Q: What does revPBE give for C49 zirconium disilicide?
A: The bulk modulus is 122 GPa.

As measured, Cs2SnI6 (Fm-3m) has a = 11.653 Å (powder, diffraction).
Q: What does HSE06+D3 give for vacancy-ordered double perovskite cesium tin(IV) iodide?
A: The lattice constant a is 11.464 Å.